monoclinic C4H2N4S4 (space group C2/c), at 1.5 GPa by HSE06+D3 -> volume per atom 13.5 Å³/atom [experimental value: C4H2N4S4 (C2/c) at ambient pressure: volume = 15.05 Å³/atom (291 K, diffraction)]
PbTi2SnO6 (space group Fm-3m), at 2 GPa by HSE06 -> volume per atom 11.9 Å³/atom
La3YSc2O6 (space group C2/m), +0.5% uniaxial strain along [001] by PET-OMAD-S (machine-learned potential) -> volume per atom 20.0 Å³/atom
tetragonal Ag6Si (space group P4/mmm) by PET-OMat-S (machine-learned potential) -> volume per atom 18.2 Å³/atom
tetragonal MgSn3O4 (space group P4mm) by rev-vdW-DF2 -> volume per atom 17.9 Å³/atom
cubic Sc4P3Bi (space group Pm-3m) by Hartree-Fock -> volume per atom 23.1 Å³/atom
hexagonal AlB5N5Sb (space group P-6m2) by rev-vdW-DF2 -> volume per atom 13.7 Å³/atom
Y6ScGaN8 (space group P2/m), +1.5% biaxial strain in the (001) plane by r2SCAN -> volume per atom 14.0 Å³/atom
tetragonal LaPd2GeSb (space group P4/nmm) by WC -> volume per atom 20.9 Å³/atom
orthorhombic InAl3Se2Te4 (space group Imm2) by PBEsol -> volume per atom 24.7 Å³/atom
rhombohedral Mg2CdCo4O7 (space group R3m) by PBEsol -> volume per atom 11.8 Å³/atom
orthorhombic BeTl2SnTe4 (space group Fmm2) by PBEsol -> volume per atom 29.1 Å³/atom
tetragonal CsRb3Pd2H8 (space group P-4) by SCAN -> volume per atom 21.5 Å³/atom
Mg3BN3 (space group P4/mmm) by OFR2 -> volume per atom 10.6 Å³/atom [experimental value: Mg3BN3 (P63/mmc): volume = 12.46 Å³/atom (diffraction)]
CuVAl (space group I4mm) by PBEsol -> volume per atom 13.0 Å³/atom
triclinic AgAu5Sn4Sb4 (space group P-1), at 1 GPa by SOGGA -> volume per atom 23.1 Å³/atom